DFT results

| compound | space group | system | functional | remark | result | expt. |
|---|---|---|---|---|---|---|
| CsRbYInO4 | P2/m | - | DD-RSH-CAM | - | theoretical Eg 5.40 eV | - |
| MgAgGaSe3 | No. 8 | - | PET-MAD-S 1.6 (machine-learned potential) | - | isotropic shear modulus μ (Hill approximation) 17.34 GPa; Young's modulus (Voigt–Reuss–Hill average) 46.66 GPa; Poisson's ratio from the Hill-averaged bulk and shear moduli 0.346; aggregate compressional wave velocity VP 3.922 km s⁻¹; transverse sound velocity vt of the polycrystalline aggregate 1.905 km s⁻¹; elastic-constant Debye temperature TD 216.8 K | - |
| ZnSe | P3m1 | - | hybrid DFT (HSE06) | - | theoretical Eg 2.46 eV | ZnSe (F-43m): band gap 2.58 eV (298 K, direct) |
| HfGa2 | No. 191 | - | hybrid DFT (HSE06) | - | electronic DOS in a window of about ±0.2 eV centered on the Fermi energy 0.123 states/eV per atom | - |
| RhCu5 | No. 155 | - | optB88-vdW | - | electronic DOS in a window of about ±0.2 eV centered on the Fermi energy 0.440 states/eV per atom | - |
| SnZn4Se5 | No. 44 | (001)-plane biaxial strain: +1% | DFT (PBEsol) | - | theoretical direct gap Eg,dir 1.049 eV | - |
| ordered MoS0.5SeTe0.5 | No. 160 | (0001)-plane biaxial strain: -2.4% | DFT-LDA | - | theoretical direct gap Eg,dir 1.037 eV | - |
| AgCuSb | No. 216 | - | WC | - | electronic DOS in a window of about ±0.4 eV centered on the Fermi energy 0.372 states/eV per atom | - |
| NiAl (nickel monoaluminide) | No. 59 | - | DFT (PBEsol) | - | electronic DOS in a window of about ±0.2 eV centered on the Fermi energy 0.581 states/eV per atom; ⟨vF⟩ 4.431 10⁵ m/s; isotropic shear modulus μ (Hill approximation) 56.38 GPa; Young's modulus (Voigt–Reuss–Hill average) 150.8 GPa; Poisson's ratio from the Hill-averaged bulk and shear moduli 0.337; aggregate compressional wave velocity VP 6.272 km s⁻¹ | NiAl (Pm-3m): shear modulus 71.5 GPa (polycrystal, 295 K), Poisson's ratio 0.313 (polycrystal, 295 K); NiAl (B2, Pm-3m): Young's modulus 188 GPa (polycrystal, 298 K, stoichiometric) |
| ordered In0.2Al0.8As0.2Sb0.8 | No. 160 | lattice parameters set to InGa4AsSb4 values | DFT (r2SCAN) | without LO-TO splitting | highest optical phonon frequency at Γ 358 cm-1 | - |
| Mn2NiAl3 | No. 123 | - | DFT (r2SCAN) | doubtful | cell volume per atom 12.9 Å³ per atom | - |
| RhCo4 | No. 87 | - | BLYP | - | theoretical Eg 0.00 eV | - |
| Sc2S | P63mc | - | DFT (PBEsol) | - | electronic DOS in a window of about ±0.2 eV centered on the Fermi energy 0.884 states/eV per atom; orientationally averaged unscreened plasma frequency 2.118 eV; ωp (basal plane) 2.078 eV; intraband plasma energy for polarisation parallel to the c axis 2.196 eV; (ρλ)_avg over directions 23.63 10⁻¹⁶ Ω m²; ρλ figure of merit for basal-plane transport 25.00 10⁻¹⁶ Ω m² | - |
| Na2ZnSiTe4 | I-4 | - | MS0 | - | cell volume per atom 33.2 Å³ per atom | - |
| chalcopyrite copper gallium telluride | - | +2% [100] uniaxial strain | DFT (r2SCAN) | - | cell volume per atom 27.5 Å³ per atom | - |
| Ge5S2Se2Te | R3m | - | PET-OMat-S (machine-learned potential) | without LO-TO splitting | highest optical phonon frequency at Γ 251 cm-1 | - |
| Zn7Se2S4Te | No. 8 | - | r²SCAN+D3(BJ)-ATM | - | cell volume per atom 21.3 Å³ per atom | - |
| alpha-ZnP2 | P43212 | +3% biaxial strain in the (001) plane | DFT (PBEsol) | doubtful | average ε∞ 10.40; isotropically averaged refractive index n(λ → ∞) 3.224 | unstrained ZnP2 (P41212): refractive index 3.28 (single crystal, at 632.8 nm, in the basal plane, 293 K) |
| Sn3PbS2Se2 | No. 12 | - | B3PW91 | doubtful: it includes the strain energy of another functional's geometry | energy of mixing ΔE_mix (reference states: Pb2SSe and Sn2SSe, both in space group C2/m) 8.079 meV atom⁻¹ | - |
| OsTlOCl4 | No. 12 | (100)-plane biaxial strain: +1% | DFT (PBEsol) | - | electronic DOS in a window of about ±0.2 eV centered on the Fermi energy 0.489 states/eV per atom | - |
| Na3HCl2 | No. 164 | - | DFT (PBEsol) | - | enthalpy of formation -1.28 eV atom⁻¹ | - |
| Pb3SnO6 | R-3 | - | DFT (PBEsol) | - | elastic-constant Debye temperature TD 311.9 K | - |
| BaMgIn2 | No. 225 | - | SOGGA11 | without LO-TO splitting | highest optical phonon frequency at Γ 120 cm-1 | - |
| YMgPt2Sb2 | P-4m2 | - | DFT (r2SCAN) | - | bulk elastic modulus 105 GPa | - |
| Pb2SiS4 (lead thiosilicate) | No. 11 | - | vdW-DF2 | - | enthalpy of formation -0.82 eV atom⁻¹ | - |
| PbV2O6 (lead metavanadate) | No. 162 | - | hybrid DFT (HSE06) | - | cell volume per atom 12.7 Å³ per atom | - |
| Fe7Ga | No. 225 | - | DFT-LDA | - | net magnetic moment μ 1.97 μ_B/atom | - |
| NbV2Au3 | P4/mmm | on the lattice of NbV2Rh3 | DFT (PBEsol) | - | electronic DOS in a window of about ±0.2 eV centered on the Fermi energy 0.908 states/eV per atom; orientationally averaged unscreened plasma frequency 6.091 eV; ωp (basal plane) 6.759 eV; intraband plasma energy for polarisation parallel to the c axis 4.467 eV; (ρλ)_avg over directions 6.752 10⁻¹⁶ Ω m²; ρλ figure of merit for basal-plane transport 5.274 10⁻¹⁶ Ω m² | - |
| gamma-CuTi-type TiAg | - | - | SCAN | - | electronic DOS in a window of about ±0.2 eV centered on the Fermi energy 0.388 states/eV per atom; ⟨vF⟩ 4.705 10⁵ m/s | - |
| Y2Ge2O7 (yttrium pyrogermanate) | No. 12 | (001)-plane biaxial strain: -1% | DD-RSH-CAM | - | theoretical direct gap Eg,dir 8.014 eV | - |
| MgGa2SiN4 | No. 121 | under an applied pressure of 9 GPa | DFT (r2SCAN) | - | (V − V0)/V0 -4.168 % | - |
| ordered Cd0.5Zn1.5GeO4 | No. 166 | - | AM05 | - | harmonic mean of the directional hole effective masses 1.241 mₑ | - |